First-principles data

Formula	Symmetry	Case	Functional	Remark	Result	expt.
As2Se3	-	sheet, +2.4% uniaxial strain in its plane, at right angles to a shortest lattice vector, other dimensions held	PBE0@PBE	-	E_vac − E_VBM 5.90 eV	-
α-calcium digermanide	-	-	MS2	-	density of states within about 0.2 eV of the Fermi energy 0.103 states/eV per atom	-
Ir2Pd	#139	-3% [001] uniaxial strain	PBE	-	min. optical phonon freq. at Γ (imag. as negative) 130.5 1/cm	-
RbCuTiN2	#115	+3% [100] uniaxial strain	PBE	-	electron effective mass m* 0.41 mₑ	-
CoNiCu	#156	-	PET-OMat-S (machine-learned potential)	without LO-TO splitting	highest-frequency Γ mode without LO–TO splitting 267 1/cm	-
Cd2ZnTe3	#44	-	HSE06@PBE	-	calculated VBM–CBM gap 1.63 eV	-
Sr2HfTiO6	P4/mmm	-	AM05	doubtful	electron effective mass m* 0.64 mₑ	-
HfZr3O8	Immm	-	MACE-MPA-0 (machine-learned potential)	-	bulk elastic modulus 199 GPa	-
SrPbZr2O6	#25	ε_biax = +1.6% in the (010) plane	PBE	-	a-axis length 4.213 Å; lattice parameter b 8.242 Å; unit-cell edge length c 4.332 Å; crystallographic density Dx 6.328 g/cm^3; mean nearest-neighbor separation 2.154 Å; minimum first-shell distance around O 1.978 Å	-
MoIr	#187	-	PET-OMAD-S (machine-learned potential)	-	relative energy E_rel (reference: P-3m1 structure) -296.1 meV/atom	-
Mn2Au3Ni3	#115	same cell size and shape as Mn2Pd3Ni3	PBE	-	magnetization M 1.14 μB/atom	-
In5AlP4As2	#8	-	r2SCAN+D3(BJ)-ATM	-	cell volume per atom 25.4 Å³/atom	-
Ba3ZrTi2O9	#25	-	r²SCAN	-	cell volume per atom 13.7 Å³/atom	-
AsSbSe2Te	#10	-	r2SCAN+D3(BJ)	without LO-TO splitting	highest-frequency Γ mode without LO–TO splitting 213 1/cm	-
Ti2CoCu	P4/mmm	+2% uniaxial strain along [100]	revPBE	-	density of states within about 0.2 eV of the Fermi energy 1.157 states/eV per atom; ⟨vF⟩ 2.585 10⁵ m/s	-
AlSc3O6	#146	-	MACE-MPA-0 (machine-learned potential)	-	VRH shear modulus G 89.80 GPa; VRH-averaged elastic modulus E 230.6 GPa; elastic stiffness coefficient c11 320.7 GPa; elastic stiffness coefficient c12 142.5 GPa; elastic stiffness coefficient c13 104.3 GPa; elastic stiffness coefficient c33 270.1 GPa	-
Ag2Ga2SeTe3	Pmm2	at 4.5 GPa	PBEsol	-	cell volume per atom 21.6 Å³/atom	-
Hg2GaAlO4	#164	-	PBE	-	E_f -1.52 eV/atom	-
HfTiSe4	#7	-	PET-MAD-S 1.6 (machine-learned potential)	-	cell volume per atom 21.7 Å³/atom	-
1T-titanium(IV) selenide	-	-	PBE+D3(BJ)	-	cell volume per atom 20.5 Å³/atom	volume 21.60 Å³/atom (diffraction)
HfSiO4	P-3m1	-	HSE06@PBE	-	calculated VBM–CBM gap 5.44 eV	HfSiO4 (amorphous): band gap 6.0 eV
Mg3Cu5O8	#6	-	MACE-MPA-0 (machine-learned potential)	-	cell volume per atom 11.9 Å³/atom	-
β-iron monoboride	-	-	r²SCAN	-	density of states within about 0.2 eV of the Fermi energy 0.463 states/eV per atom; spin polarization near EF -48.57 %; highest spin moment of any atom 2.283 Bohr magnetons	ordered moment 1.1 μB (for Fe, 4 K, magnetisation)
ZrWMo2N4	#10	+2% biaxial strain in (010), no Poisson relaxation	PBEsol	-	mean nearest-neighbor separation 2.198 Å; minimum first-shell distance around N 2.163 Å; longest N bond length in the first coordination shell 2.295 Å	-